Computed values

| compound | symmetry | functional | volume per atom [A^3/atom] | expt. |
|---|---|---|---|---|
| La3SnO | Pm-3m | r2SCAN+rVV10 | 26 | - |
| protactinium cobalt antimonide (Pa3Co3Sb4) | I-43d | DFT (r2SCAN) | 20 | - |
| ZrTaRu2 | Fm-3m | DFT (r2SCAN) | 16 | - |
| palladium thallium boride (Pd6Tl2B) | Fm-3m | DFT (PBEsol) | 15 | - |
| bismuth manganese telluride (Bi2Mn2Te5) | P-3m1 | r2SCAN+rVV10 | 30 | - |
| lithium nickel aluminum silicide (LiNiAlSi) | F-43m | DFT (PBEsol) | 12 | - |
| praseodymium lutetium oxide (PrLuO3) | Pnma | DFT (r2SCAN) | 14 | - |
| Na2HgS2 | P21/c | r2SCAN+rVV10 | 23 | - |
| SrCd3 intermetallic | Cmcm | DFT (r2SCAN) | 27 | - |
| LaBiOSe2 | P4/nmm | r2SCAN+D4 | 25 | - |
| lithium tetraiodozincate (Li2ZnI4) | Pmn21 | r2SCAN+rVV10 | 34 | Li2ZnI4 (Pnma): volume = 31.79 Å³/atom (diffraction) |
| ordered Rb0.5Na0.5NbO3 | Amm2 | DFT (r2SCAN) | 13 | - |
| O7P2Pb | P212121 | DFT (r2SCAN) | 14 | - |
| BaHg2Bi2 | R-3m | r2SCAN+rVV10 | 31 | - |
| SrTlIn3 intermetallic | I-4m2 | DFT (r2SCAN) | 30 | - |
| Rb2AgBi intermetallic | P63/mmc | r2SCAN+rVV10 | 37 | - |
| lithium magnesium platinum germanide (Li3MgPt2Ge2) | R3m | DFT (r2SCAN) | 14 | - |
| MoP2Se2 | P63/mmc | r2SCAN+D4 | 21 | - |
| silver oxide (Ag4O) | P-43m | DFT (r2SCAN) | 17 | - |
| Ca3In2O12Si3 | Ia-3d | DFT (r2SCAN) | 12 | volume = 11.74 Å³/atom (diffraction) |
| NaSrSb | P-62m | DFT (PBE) | 32 | - |
| BaZnGe | P63/mmc | r2SCAN+rVV10 | 27 | volume = 27.68 Å³/atom (diffraction) |
| C3Li4N4Zn2 | I-4m2 | DFT (r2SCAN) | 12 | - |
| Br5K3NNa3O2 | P1 | DFT (r2SCAN) | 26 | - |
| Ba3Ga2Ge4O14 | P321 | DFT (r2SCAN) | 14 | volume = 14.34 Å³/atom (diffraction) |
| ThPa3Co4Sn4 | R3m | DFT (r2SCAN) | 22 | - |
| scandium thallium nitride (Sc3TlN) | Pm-3m | DFT (r2SCAN) | 18 | - |
| FNb2O7Sb | Cmmm | r2SCAN+rVV10 | 12 | - |
| SrPtGa6 intermetallic | P4/mmm | r2SCAN+rVV10 | 19 | - |
| HgPb5Bi2 | I4/mmm | r2SCAN+rVV10 | 30 | - |
| lanthanum nickel iodide (La2Ni2I) | P63/mmc | DFT (r2SCAN) | 26 | - |
| V3Al2 intermetallic | I4/mmm | DFT (r2SCAN) | 14 | - |